{"compound": "monoclinic ordered CrZr0.5Ti0.5N2", "space_group": "C2/m, no. 12", "system": "spins parallel", "method": "r2SCAN", "volume per atom [Å^3/atom]": 9.9}
{"compound": "hexagonal InSb", "space_group": "P-6m2, no. 187", "method": "MACE-MPA-0 (machine-learned potential)", "heat of formation [eV per atom]": 0.11, "experimental value": "InSb (F-43m): formation enthalpy = -34.1 kJ/mol (298 K, tin solution calorimetry)"}
{"compound": "tetragonal Ru4Pt3", "space_group": "I4/mmm, no. 139", "method": "r2SCAN", "theoretical bandgap [eV]": 0.00}
{"compound": "trigonal VSnGe", "space_group": "P3112, no. 151", "method": "PET-OMat-S (machine-learned potential)", "elastic tensor component C44 [GPa]": 72.94, "VRH Poisson's ratio": 0.273, "polycrystalline P-wave velocity [km s⁻¹]": 5.163, "transverse wave speed c_T in a polycrystalline solid [km s⁻¹]": 2.884, "Debye temperature Θ_D from the average sound velocity [K]": 369.8}
{"compound": "monoclinic CF2OS", "space_group": "P21/c, no. 14", "method": "DD-r²SCANH+SOC", "theoretical direct gap E_g,dir [eV]": 7.116}
{"compound": "AcAgTeO6", "space_group": "P312", "method": "MACE-MPA-0 (machine-learned potential)", "heat of formation [eV per atom]": -1.62}
{"compound": "trigonal In2AlSbAs2", "space_group": "P-3m1, no. 164", "method": "BEEF-vdW", "volume per atom [Å^3/atom]": 24.3}
{"compound": "rhombohedral Al6Si5", "space_group": "R-3c, no. 167", "system": "on the lattice of Al6Ge5", "method": "PBEsol", "bulk modulus K [GPa]": 65}
{"compound": "K3Ag2AuAs2", "space_group": "C2/m", "system": "+2.4% biaxial strain in the (001) plane", "method": "r2SCAN", "unit-cell parameter a [Å]": 10.80, "b lattice parameter [Å]": 6.078, "c-axis length [Å]": 7.911, "D_calc [g/cm³]": 4.969, "avg. NN distance r_NN [Å]": 2.881, "shortest As nearest-neighbour distance [Å]": 2.512}
{"compound": "orthorhombic BaSrHfS4", "space_group": "Cmmm, no. 65", "method": "HSE06", "distance from S to its farthest first-shell neighbor [Å]": 2.568}
{"compound": "tetragonal Tl2SeCl4Br2", "space_group": "I4/mmm, no. 139", "system": "+1.5% biaxial strain in the (001) plane", "method": "TM", "electron effective mass [m₀]": 0.55}
{"compound": "monoclinic VP4", "space_group": "C2/c, no. 15", "system": "+1.5% biaxial strain in the (100) plane, other dimensions held", "method": "TM", "density of electronic states g(E) within roughly 0.2 eV on either side of the Fermi level [states/eV per atom]": 0.499}